Calculated properties

MgCd2ZnSe4 (space group Amm2), -2.4% uniaxial strain along [100] | PBEsol | atomic volume: 26 Å^3/atom
Ti2TaMoSi4 (space group #25) | PBE | atomic volume: 15 Å^3/atom
In7AlP7As (space group #6) | PET-OMat-S (machine-learned potential) | atomic volume: 26 Å^3/atom
Ni2GeSi (space group #11), uniaxial strain ∥ [010]: +2% | SevenNet-0 (machine-learned potential) | atomic volume: 13 Å^3/atom
GaB5P6 (space group #8), +0.75% biaxial strain parallel to (001) | MACE-MPA-0 (machine-learned potential) | atomic volume: 13 Å^3/atom
PtFe (space group #166) | EAM (force field) (remark: not the ground state) | atomic volume: 13 Å^3/atom; vs experiment: PtFe (P4/mmm): volume 13.70 Å³/atom (diffraction)
MgZnO2 (space group #166), -2.4% biaxial strain parallel to (0001) | PBEsol | atomic volume: 9 Å^3/atom
Cu3TaSe3S (space group #160), +0.5% biaxial strain parallel to (11-20) | PET-OMAD-S (machine-learned potential) | atomic volume: 22 Å^3/atom